Compound  Space group  Case  Functional  Remark  Result  experiment
GaBNAs  P-6m2  -  PBE+D3(BJ)  -  mean atomic volume 15.9 Å³/atom  -
AgNi  P3m1  on the lattice of AgCu  vdW-DF-cx  -  N(E) within ~0.2 eV of E_F 1.179 states/eV per atom; average v_F 2.424 10⁵ m/s; spin polarization around the Fermi energy -67.26 %; maximum site-projected spin moment 0.553 Bohr magnetons  -
AuGaSSe  R3m  -  optB88-vdW  -  N(E) within ~0.2 eV of E_F 0.725 states/eV per atom; average v_F 3.797 10⁵ m/s  -
Ge₂CO₆  No. 5  -0.8% biaxial strain in the (001) plane  DFT (PBE)  -  calculated energy gap 3.78 eV  -
ordered Sn₀.₂₅Ge₀.₇₅  No. 115  +2% biaxial strain in the (110) plane  DFT (PBEsol)  -  a-axis lattice constant 4.176 Å; c-axis length 6.031 Å; crystallographic density D_x 5.319 g/cc; mean nearest-neighbour (NN) spacing 2.547 Å; shortest Sn nearest-neighbour distance 2.636 Å; largest Sn–ligand distance in the first coordination shell 2.636 Å  -
LiNbO3-type lithium tantalate  -  -  DFT (PBE)  -  mean atomic volume 10.8 Å³/atom  volume 10.57 Å³/atom (293 K, diffraction)
GaIn₂N₃  No. 156  -4.5% biaxial strain in the (0001) plane, other dimensions held  PET-OMat-S (machine-learned potential)  -  E_strained − E_unstrained 62.31 meV atom⁻¹; average in-plane stress (σ_xx + σ_yy)/2 (tensile > 0) -16.71 GPa  -
GaAl3N4  Pm  -2% biaxial strain in the (010) plane  DFT (PBEsol)  -  hole effective mass (harmonic mean over directions) 0.656 m_0; E_strained − E_unstrained 10.44 meV atom⁻¹; average in-plane stress (σ_xx + σ_yy)/2 (tensile > 0) -7.814 GPa  -
ordered InGa₀.₅Al₀.₅S₃  No. 8  -  HSE06@PBE  -  calculated E_g (direct) 2.465 eV  -
ZrHf₂CN₂  No. 44  -  DFT-LDA  -  a-axis lattice constant 3.202 Å; unit-cell parameter b 4.520 Å; c-axis length 9.618 Å; crystallographic density D_x 11.65 g/cc; mean nearest-neighbour (NN) spacing 2.242 Å; shortest Zr nearest-neighbour distance 2.260 Å  -
ReTeMoO9  Amm2  on the lattice of CrTeMoO9  DFT (PBE)  doubtful  N(E) within ~0.4 eV of E_F 0.186 states/eV per atom  -
AlBSb₂  No. 160  -  DFT (PBE)  doubtful  N(E) within ~0.2 eV of E_F 0.048 states/eV per atom  -